{"formula": "AuAlMn3O8", "sg": "Cm", "xc": "vdW-DF-cx", "largest spin moment on one atom [μB]": 2.693}
{"formula": "Tl₄O₃", "case": "2D form, -1% biaxial strain in its plane", "xc": "HSE06@PBE", "calculated smallest direct gap [eV]": 2.143}
{"formula": "Ge₅Si₃", "sg": "P3m1", "xc": "PET-MAD-S 1.6 (machine-learned potential)", "volume [Å³/atom]": 21.8}
{"formula": "ZrSi₂O₆", "sg": "C2", "xc": "r²SCAN+D3(BJ)", "calculated smallest direct gap [eV]": 6.205}
{"formula": "CrFeCN", "sg": "P3m1", "case": "-1.6% biaxial strain in the (0001) plane", "xc": "DFT-PBE", "remark": "doubtful", "longest distance from N to its first shell of neighbours [Å]": 2.257, "strain normal to the (0001) plane [%]": 2.644}
{"formula": "GaAl3N4", "sg": "Cc", "xc": "DFT-r2SCAN", "remark": "doubtful", "mean electron effective mass [m_e]": 0.38}
{"formula": "fluorite-type CoSi₂", "sg": "Fm-3m", "case": "-1.2% uniaxial strain along [111]", "xc": "CHGNet 0.3.0 (machine-learned potential)", "volume [Å³/atom]": 12.8, "measured": "unstrained CoSi2 (Fm-3m): volume = 12.87 Å³/atom (diffraction)"}
{"formula": "Pb₆W₂O₁₀Br₃Cl", "sg": "Amm2", "case": "+2% uniaxial strain along [001], other dimensions held", "xc": "DFT-PBE", "remark": "doubtful", "mean electron effective mass [m_e]": 1.63}
{"formula": "MnFePd₃Co₃", "sg": "Amm2", "xc": "optB88-vdW", "net magnetic moment [μB/atom]": 1.53}
{"formula": "InGa₃Se₃S", "sg": "P3m1", "case": "+2% biaxial strain in the (0001) plane", "xc": "DFT-PBEsol", "calculated band gap [eV]": 0.27}
{"formula": "IrCo₃", "sg": "Pmm2", "xc": "DFT-PBEsol", "calculated band gap [eV]": 0.00}
{"formula": "MgCd₂Zn₂S₅", "sg": "R3m", "xc": "DFT-PBE", "formation energy [eV/atom]": -0.86}
{"formula": "TiSiO₄", "sg": "P2/c", "case": "at 4 GPa", "xc": "rigid-ion Morse (force field)", "volume [Å³/atom]": 10.0}
{"formula": "GeSi₅", "sg": "Imm2", "xc": "revPBE", "calculated band gap [eV]": 0.64}
{"formula": "Sn₂Si₃C₄Ge", "sg": "Cm", "case": "+2% biaxial strain in the (001) plane", "xc": "DFT-r2SCAN", "energy relative to the unstrained cell [meV/atom]": 11.51, "mean in-plane stress, positive in tension [GPa]": 6.033}
{"formula": "Lu₂O₂S", "sg": "P-3m1", "xc": "MACE-MPA-0 (machine-learned potential)", "volume [Å³/atom]": 15.3}